Simulation summary

hexagonal BN (boron nitride) (P-6m2, No. 187) (biaxial ε∥ = -0.8%, (0001) plane) was studied in rev-vdW-DF2 (remark: doubtful), where its lattice constant c equals 6.474 Å. Experimentally, unstrained BN (α, hexagonal, P-6m2) has a = 2.504, c = 6.661 Å. tetragonal ZnPdAu3Co3 (P4mm, No. 99) was studied in DFT (PBEsol) (remark: doubtful), where its lattice constant c equals 14.70 Å. Within DFT (PBEsol), rhombohedral LaKTe2 (R-3m, No. 166) ([1-100] axis strained uniaxially by -1%) is found to have a lattice constant c of 24.26 Å, a density of 4.810 g/cm³, a mean distance to the nearest neighbour of 3.273 Å, a shortest distance from K to its first shell of neighbours of 3.501 Å, a longest distance from K to its first shell of neighbours of 3.507 Å and a mean transverse strain of 0.305 %. In experiments on unstrained LaKTe2 (R-3m), a = 4.66, c = 24.41 Å. tetragonal ordered W0.5Mo0.5O3 (P4mm, No. 99) (biaxial ε∥ = +1%, (001) plane) was studied in DFT (r2SCAN) (remark: doubtful), where its lattice constant c equals 3.974 Å, its mean distance to the nearest neighbour equals 1.821 Å and its shortest distance from Mo to its first shell of neighbours equals 1.710 Å. rhombohedral In3BiO6 (R3, No. 146) (biaxial ε∥ = +2.4%, (11-20) plane) was studied in DFT (PBE), where its lattice constant c equals 15.35 Å, its density equals 7.449 g/cm³, its mean distance to the nearest neighbour equals 2.193 Å, its shortest distance from Bi to its first shell of neighbours equals 2.319 Å, its longest distance from Bi to its first shell of neighbours equals 2.501 Å and its strain normal to the (11-20) plane equals -2.299 %. Within DFT (PBEsol), rhombohedral FeNi (R-3m, No. 166) ([11-20] axis strained uniaxially by +1%) is found to have a lattice constant c of 12.19 Å, a density of 8.824 g/cm³, a mean distance to the nearest neighbour of 2.466 Å, a shortest distance from Fe to its first shell of neighbours of 2.466 Å, a longest distance from Fe to its first shell of neighbours of 2.494 Å and a mean transverse strain of -0.322 %. Experiment gives unstrained FeNi (tetrataenite, P4/mmm) a density of 8.275 g/cm³ (calculated from cell). Within DFT (PBE), rhombohedral ordered CaSe0.5Te0.5 (R-3m, No. 166) (biaxial ε∥ = -1%, (10-10) plane) is found to have a lattice constant c of 21.27 Å, a density of 4.084 g/cm³, a mean distance to the nearest neighbour of 3.039 Å, a shortest distance from Ca to its first shell of neighbours of 3.004 Å, a longest distance from Ca to its first shell of neighbours of 3.154 Å and a strain normal to the (10-10) plane of 0.693 %. tetragonal Ag2CaGeO4 (I-42m, No. 121) ([100] axis strained uniaxially by +0.8%) was studied in DFT (PBEsol), where its lattice constant c equals 9.803 Å, its density equals 5.415 g/cm³, its mean distance to the nearest neighbour equals 1.965 Å, its shortest distance from Ge to its first shell of neighbours equals 1.772 Å, its longest distance from Ge to its first shell of neighbours equals 1.772 Å and its mean transverse strain equals -0.366 %. tetragonal NiCoSi2 (P4/mmm, No. 123) (biaxial ε∥ = -1.2%, (100) plane) was studied in DFT (PBEsol), where its lattice constant c equals 5.478 Å, its density equals 6.799 g/cm³, its mean distance to the nearest neighbour equals 2.391 Å, its shortest distance from Co to its first shell of neighbours equals 2.384 Å, its longest distance from Co to its first shell of neighbours equals 2.384 Å and its strain normal to the (100) plane equals 2.017 %. tetragonal TaRb3O8 (I-42m, No. 121) ([100] axis strained uniaxially by -1.2%) was studied in DFT (LDA), where its lattice constant c equals 7.664 Å, its density equals 5.154 g/cm³, its mean distance to the nearest neighbour equals 1.831 Å, its shortest distance from Rb to its first shell of neighbours equals 2.697 Å, its longest distance from Rb to its first shell of neighbours equals 3.237 Å and its mean transverse strain equals 0.325 %. Experimentally, unstrained TaRb3O8 (I-42m) has c = 8.063 Å (powder X-ray diffraction). Within DFT (r2SCAN), tetragonal TiHfPb2O6 (I4mm, No. 107) (biaxial ε∥ = +1%, (100) plane) is found to have a lattice constant c of 8.316 Å, a density of 9.097 g/cm³, a mean distance to the nearest neighbour of 2.061 Å, a shortest distance from Hf to its first shell of neighbours of 1.943 Å, a longest distance from Hf to its first shell of neighbours of 2.332 Å and a strain normal to the (100) plane of -0.664 %. Within DFT (PBE), tetragonal AlZn2V (P4/mmm, No. 123) (biaxial ε∥ = -1%, (100) plane) is found to have a lattice constant c of 3.856 Å, a density of 6.214 g/cm³, a mean distance to the nearest neighbour of 2.689 Å, a shortest distance from V to its first shell of neighbours of 2.689 Å, a longest distance from V to its first shell of neighbours of 2.719 Å and a strain normal to the (100) plane of 0.680 %. CuBiOTe (P4/nmm) (-1% biaxial strain in the (100) plane) was studied in DFT (r2SCAN), where its lattice constant c equals 9.544 Å, its density equals 8.936 g/cm³, its mean distance to the nearest neighbour equals 2.488 Å, its shortest distance from Te to its first shell of neighbours equals 2.636 Å, its longest distance from Te to its first shell of neighbours equals 2.642 Å and its strain normal to the (100) plane equals 0.783 %. Measurements on unstrained CuBiOTe (P4/nmm) find a = 4.04, c = 9.52 Å (powder). Mo3InSe3 (P63/m) (+3% uniaxial strain along [11-20]) was studied in DFT (PBE), where its lattice constant c equals 4.511 Å, its density equals 6.508 g/cm³, its mean distance to the nearest neighbour equals 2.740 Å, its shortest distance from Se to its first shell of neighbours equals 2.623 Å, its longest distance from Se to its first shell of neighbours equals 2.712 Å and its mean transverse strain equals -0.849 %. Experimentally, unstrained Mo3InSe3 (P63/m) has c = 4.491 Å. CuCl (I41/amd) (+1.6% uniaxial strain along [100]) was studied in DFT (PBEsol), where its lattice constant c equals 8.744 Å, its density equals 4.042 g/cm³, its mean distance to the nearest neighbour equals 2.124 Å, its shortest distance from Cu to its first shell of neighbours equals 2.124 Å, its longest distance from Cu to its first shell of neighbours equals 2.124 Å and its mean transverse strain equals -0.486 %. As measured, unstrained CuCl (γ, zincblende, F-43m) has a density of 4.14 g/cm³. Within DFT (PBEsol), tetragonal Ni4CoSi10 (I4/mmm, No. 139) ([100] axis strained uniaxially by -1%) is found to have a lattice constant c of 26.93 Å, a density of 4.958 g/cm³, a mean distance to the nearest neighbour of 2.307 Å, a shortest distance from Si to its first shell of neighbours of 2.298 Å, a longest distance from Si to its first shell of neighbours of 2.723 Å and a mean transverse strain of 0.377 %. Within PBE+D3(BJ), rhombohedral BiAuAsBr (R3m, No. 160) ([1-100] axis strained uniaxially by -0.8%) is found to have a lattice constant c of 19.98 Å, a density of 8.628 g/cm³, a mean distance to the nearest neighbour of 2.806 Å, a shortest distance from Bi to its first shell of neighbours of 2.930 Å, a longest distance from Bi to its first shell of neighbours of 3.289 Å and a mean transverse strain of 0.338 %. tetragonal NiPtFe6 (P4/mmm, No. 123) was studied in DFT (PBEsol) (remark: doubtful), where its lattice constant c equals 6.275 Å. C16 NiZr2 (biaxial ε∥ = +3%, (100) plane) was studied in DFT (r2SCAN), where its lattice constant c equals 5.402 Å, its density equals 7.152 g/cm³, its mean distance to the nearest neighbour equals 2.704 Å, its shortest distance from Ni to its first shell of neighbours equals 2.701 Å, its longest distance from Ni to its first shell of neighbours equals 2.811 Å and its strain normal to the (100) plane equals -3.807 %. When unstrained NiZr2 (I4/mcm) is measured, the density is 7.234 g/cm³ (single crystal, 293 K). When unstrained NiZr2 (I4/mcm) is measured, a = 6.509, c = 5.259 Å (303 K, powder XRD). hexagonal AlB2N3 (P-6m2, No. 187) (at 2 GPa) was studied in PBE+D3(BJ) (remark: doubtful), where its lattice constant c equals 18.95 Å and its change in volume equals -6.581 %. Within DFT (r2SCAN), high quartz (silica) ([11-20] axis strained uniaxially by -0.5%) is found to have a lattice constant c of 5.559 Å, a density of 2.437 g/cm³, a mean distance to the nearest neighbour of 1.608 Å, a shortest distance from Si to its first shell of neighbours of 1.607 Å, a longest distance from Si to its first shell of neighbours of 1.608 Å and a mean transverse strain of 0.162 %. Measurements on unstrained SiO2 (β-quartz, P6222) find a = 5.01, c = 5.446 Å and a density of 2.53 g/cm³. tetragonal Ti2ZrBa3O9 (P4mm, No. 99) ([100] axis strained uniaxially by +1%) was studied in DFT (PBEsol), where its lattice constant c equals 12.12 Å, its density equals 6.114 g/cm³, its mean distance to the nearest neighbour equals 2.153 Å, its shortest distance from O to its first shell of neighbours equals 1.883 Å, its longest distance from O to its first shell of neighbours equals 2.079 Å and its mean transverse strain equals -0.303 %. GaAl (R-3m) (-1.5% biaxial strain in the (10-10) plane) was studied in DFT (PBE) (remark: doubtful), where its lattice constant c equals 13.60 Å. Within rVV10, AlB3N4 (C2/m) (-1% biaxial strain in the (001) plane) (remark: doubtful: the cell may not be fully relaxed) is found to have a lattice constant c of 6.689 Å, a density of 2.622 g/cm³ and a strain normal to the (001) plane of 0.076 %.